{"formula": "Mo3TaSe6Te2", "sg": "No. 8", "case": "-2% uniaxial strain along [100]", "xc": "HSE06+D3(BJ)", "theoretical band gap [eV]": 0.00}
{"formula": "Fe3MnB4", "sg": "No. 25", "xc": "PBEsol", "net spin moment [μB per atom]": 0.64}
{"formula": "SnAgPd2", "sg": "No. 123", "xc": "MACE-MPA-0 (machine-learned potential)", "shear modulus (VRH average) [GPa]": 33.39, "aggregate Young's modulus Y (VRH) [GPa]": 91.03, "elastic tensor component C11 [GPa]": 150.0, "elastic tensor component C12 [GPa]": 77.30, "elastic tensor component C13 [GPa]": 101.8, "elastic tensor component C33 [GPa]": 136.6}
{"formula": "HfPbN2O8", "sg": "No. 147", "xc": "HSE06", "calculated density [g/cm3]": 6.374, "average nearest-neighbor distance ⟨dNN⟩ [angstrom]": 1.530, "lattice constant a [angstrom]": 4.636, "c [angstrom]": 7.581, "average nearest-neighbor distance at the 12-coordinate Pb site [angstrom]": 2.868}
{"formula": "Bi3RuSc2O9", "sg": "P-3m1", "xc": "PBEsol", "lowest q = 0 optical phonon frequency ν_opt (minus sign if imaginary) [cm^-1]": -201.0}
{"formula": "Nb2AsP", "sg": "Cm", "case": "-1.5% uniaxial strain along [001]", "xc": "AM05", "near-Fermi-level density of states (DOS, window half-width ≈ 0.4 eV) [states/eV per atom]": 0.288}
{"formula": "ReMo2WS8", "case": "two-dimensional structure, -2% uniaxial strain along a shortest lattice vector", "xc": "LDA", "WF [eV]": 4.29}
{"formula": "Se2S", "sg": "P21", "case": "at 8 GPa", "xc": "r²SCAN+D3(BJ)", "electron effective mass [m_0]": 0.38}
{"formula": "Nb6WSi", "sg": "Pm-3", "case": "on the lattice of V6WSi", "xc": "HSEsol", "theoretical band gap [eV]": 0.00}
{"formula": "S", "sg": "No. 15", "case": "at 8 GPa", "xc": "TASK", "theoretical band gap [eV]": 2.15, "expt.": "S (native sulfur, Fddd) at ambient pressure: band gap 2.6 eV (approximate)"}
{"formula": "Si2N2O", "sg": "Cmc21", "xc": "PBEsol", "calculated density [g/cm3]": 2.772, "average nearest-neighbor distance ⟨dNN⟩ [angstrom]": 1.671, "lattice constant a [angstrom]": 8.931, "lattice parameter b [angstrom]": 5.521, "c [angstrom]": 4.868, "average nearest-neighbor distance at the 4-coordinate Si site [angstrom]": 1.706, "expt.": "density 2.84 g/cm³ (sinoite, calculated from X-ray cell), a = 8.891, b = 5.478, c = 4.83 Å (diffraction, on the paper's own axes)"}
{"formula": "Ga4AlSb5", "sg": "Cm", "case": "-1.6% biaxial strain in the (11-20) plane", "xc": "LDA", "cell volume per atom [A^3/atom]": 27.3}
{"formula": "Sn4V", "sg": "No. 121", "case": "-1% uniaxial strain along [100]", "xc": "PBEsol", "theoretical band gap [eV]": 0.00}
{"formula": "Ni7Ti2", "sg": "No. 12", "xc": "PBEsol", "formation energy [eV/atom]": -0.35}
{"formula": "Cu3CoNi4O8", "sg": "No. 166", "xc": "r²SCAN", "remark": "doubtful", "net spin moment [μB per atom]": 0.57}
{"formula": "NiRu", "sg": "Pm-3m", "xc": "HSE06", "near-Fermi-level density of states (DOS, window half-width ≈ 0.2 eV) [states/eV per atom]": 0.661, "average vF [10⁵ m/s]": 7.657}
{"formula": "WMoAuAl5", "sg": "Pmm2", "xc": "WC", "cell volume per atom [A^3/atom]": 15.1}
{"formula": "W7Ta", "sg": "No. 65", "xc": "GFN1-xTB (tight binding)", "Debye temperature from elastic wave velocities [K]": 381.6}
{"formula": "Ni3Te4", "sg": "No. 166", "case": "at 15 GPa", "xc": "r²SCAN", "cell volume per atom [A^3/atom]": 17.8}
{"formula": "AuNaRb2H6", "sg": "No. 139", "xc": "TPSSh", "theoretical band gap [eV]": 3.08}
{"formula": "Ni2RuAl4", "sg": "R3m", "xc": "r²SCAN+rVV10", "cell volume per atom [A^3/atom]": 13.4}
{"formula": "Co2La2Ge", "sg": "No. 166", "xc": "PBEsol+DMFT", "largest long-lived d-shell local moment in the paramagnetic state [μB]": 0.146, "instantaneous d-shell moment (maximum over sites) [μB]": 1.407, "quasi-particle mass in units of the bare band mass": 1.160}
{"formula": "Cr2O", "sg": "Pbcn", "xc": "PBEsol", "near-Fermi-level density of states (DOS, window half-width ≈ 0.4 eV) [states/eV per atom]": 1.053, "shear modulus (VRH average) [GPa]": 122.8, "aggregate Young's modulus Y (VRH) [GPa]": 321.3, "isotropic Poisson ratio (VRH)": 0.309, "polycrystalline longitudinal sound velocity [km s⁻¹]": 7.937, "transverse acoustic velocity vT in polycrystalline form [km s⁻¹]": 4.175}
{"formula": "Co2PtNi", "sg": "Pmmm", "xc": "HSE06", "remark": "doubtful: it includes the strain energy of another functional's geometry", "formation energy [eV/atom]": -0.23}